Ti3HfSi4 in P21/m, no. 11, -1.5% uniaxial strain parallel to [100] by r2SCAN meta-GGA → maximum distance from Ti to its first-shell neighbors 2.818 Å, mean ε_trans 0.355 %
CdZnSSe in P3m1, +1.5% biaxial strain in the (11-20) plane by GGA-PBE → calculated energy band gap 0.56 eV [expt.: Cd0.5Zn0.5S0.5Se0.5 (wurtzite, P63mc): band gap 2.43 eV (film, 300 K, optical transmission)]